Simulation summary

hexagonal LaBr$_3$ / DFT (PBEsol) / volume: 30.2 Å³/atom; vs experiment: volume = 30.98 Å³/atom (diffraction)
VMoO$_5$ (P4/n) / r2SCAN meta-GGA (remark: in its own antiferromagnetic order) / net magnetic moment: 0.00 μB/atom
beta-Ge3N4 (P63/m) / revTPSS / formation energy: -0.04 eV/atom; vs experiment: Ge3N4 (phase not stated): formation enthalpy = -15.1 kcal/mol (298 K)
hexagonal close-packed Re / r2SCAN0 / Debye temperature: 418 K; vs experiment: Debye temperature = 430 K (compiled low-temperature limit)
PdPb$_2$ (I4/mcm) / r2SCAN meta-GGA / lattice constant a: 6.935 Å / lattice constant c: 5.903 Å; vs experiment: a = 6.84, c = 5.82 Å (CuAl2 type (C16))
TlTaS3 (Pnma) / OFR2 / calculated band gap: 0.47 eV; vs experiment: optical gap = 0.78 eV (at an unstated temperature)
CrAs (Pnma) / BEEF-vdW / formation energy: -0.18 eV/atom
CePt (Cmcm) / revPBE / net magnetic moment: 0.34 μB/atom
LaRu4P12 (Im-3) / r2SCAN+D4 / bulk modulus: 178 GPa; vs experiment: bulk modulus = 172 GPa (powder, high-pressure synchrotron XRD)
Ruddlesden-Popper Ba$_3$Zr$_2$S$_7$ (P4$_2$/mnm) / r2SCAN meta-GGA / lattice constant a: 7.125 Å / lattice constant c: 25.476 Å; vs experiment: a = 7.071, c = 25.418 Å (n=2 Ruddlesden-Popper, tetragonal, single crystal, 100 K, single-crystal X-ray diffraction)
BaTe4O9 (C2/c) / r2SCAN0 / lattice constant a: 19.594 Å / lattice constant b: 4.541 Å / lattice constant c: 23.180 Å / cell angle β: 113.57 degrees
AuTeI (P21/c) / r2SCAN meta-GGA / volume: 35.2 Å³/atom; vs experiment: volume = 32.36 Å³/atom (diffraction)
β-FeSO$_4$ / DFT-LDA / lattice constant a: 8.750 Å / lattice constant b: 6.287 Å / lattice constant c: 4.775 Å; vs experiment: a = 8.704, b = 6.801, c = 4.787 Å (293 K, diffraction, on the paper's own axes)
NaBO$_2$ (R-3c) / BLYP / formation energy: -2.39 eV/atom; vs experiment: formation enthalpy = -977 kJ/mol, or -2.53 eV/atom (298.15 K)
C14 HfMn$_2$ (P6$_3$/mmc) / optB88-vdW / lattice constant a: 4.873 Å / lattice constant c: 8.127 Å; vs experiment: a = 4.995, c = 8.213 Å (MgZn2 type, X-ray powder diffraction)
TiAu$_2$ (I4/mmm) / PBE+D3 / volume: 16.5 Å³/atom; vs experiment: volume = 16.74 Å³/atom (diffraction)
iridarsenite (IrAs$_2$) / r2SCAN0 / calculated band gap: 2.08 eV; vs experiment: optical gap = 1.0 eV (300 K, direct, approximate)
ferroelectric LiNbO$_3$ / r2SCAN+D4 / elastic constant C33: 245 GPa / elastic constant C44: 62.4 GPa / elastic constant C66: 73.8 GPa; vs experiment: C33 = 234.6 GPa (296 K, ultrasonic velocities), C44 = 60 GPa (single crystal, constant field), C66 = 75 GPa (single crystal, constant electric field)
fcc Sr / revTPSS / volume: 54.2 Å³/atom; vs experiment: volume = 56.32 Å³/atom (diffraction)
Ba$_3$Bi$_2$TeO$_9$ (P-3c1) / AM05 / volume: 16.4 Å³/atom; vs experiment: volume = 16.41 Å³/atom (diffraction)
tellurantimony (Sb$_2$Te$_3$) / revPBE+D3 / isotropic shear modulus: 29.4 GPa / isotropic Young's modulus: 72.4 GPa / isotropic Poisson's ratio: 0.230 / elastic constant C11: 88.6 GPa / elastic constant C12: 18.5 GPa / elastic constant C13: 32.0 GPa; vs experiment: shear modulus = 18 GPa (polycrystal, 300 K, resonant ultrasound), Young's modulus = 45 GPa (polycrystal, 300 K, resonant ultrasound)
La$_3$Te$_4$ (I-43d) / r2SCAN meta-GGA / lattice constant a: 9.717 Å; vs experiment: a = 9.619 Å (diffraction)
TiMn2 (P63/mmc) / PBE+D3 / net magnetic moment: 0.00 μB/atom
Mg$_2$Cu (Fddd) / HSEsol / formation energy: -0.10 eV/atom; vs experiment: formation enthalpy = -28.8 kJ/mol (298 K)